Simulation summary

HSE03 run on Zn4GeSiO8 (I-4), -1% uniaxial strain along [110] finished: calculated smallest direct gap = 3.926 eV
HSEsol run on In3ScAl2N6 (P31m), -1.6% uniaxial strain along [11-20] finished: calculated smallest direct gap = 2.172 eV
GLLB-SC run on potassium hexachloroniobate(V) (KNbCl6) (F-43m), +2.4% biaxial strain in the (001) plane finished: calculated smallest direct gap = 3.669 eV
HSE06 run on Y2Sc5AlN8 (C222) finished: calculated smallest direct gap = 1.203 eV
mBJ run on tetragonal BaTiO3 (P4mm) finished: calculated smallest direct gap = 3.150 eV [experiment: smallest direct gap = 3.05 eV (tetragonal, single crystal, 298 K, from k^2 extrapolation, optical absorption edge)]
PBEsol run on lanthanum niobate (LaNbO4) (P2_1) finished: calculated smallest direct gap = 3.487 eV [experiment: LaNbO4 (monoclinic fergusonite, C2/c): band gap = 4.35 eV (powder, UV-vis diffuse reflectance)]
r2SCANh run on Ba2TiSnO6 (P4/mmm), +1% biaxial strain in the (001) plane finished: calculated smallest direct gap = 3.243 eV
HSE06 run on GeSc2Se4, two-dimensional crystal, -0.75% biaxial strain in its plane finished: calculated smallest direct gap = 1.311 eV
r2SCAN run on hexagonal zinc selenide finished: calculated smallest direct gap = 1.912 eV [experiment: band gap = 2.8 eV (wurtzite, 0 K, direct)]
r2SCAN run on orthorhombic magnesium silicon nitride (Pna2_1) finished: calculated smallest direct gap = 5.140 eV [experiment: MgSiN2 (Pna21): smallest direct gap = 6.35 eV (film, optical transmittance)]
HSE06@PBE run on alpha-sodium hydroxide (Cmcm) finished: calculated smallest direct gap = 4.576 eV
PBE run on Zr3Si3N8 (Pm) finished: calculated smallest direct gap = 1.898 eV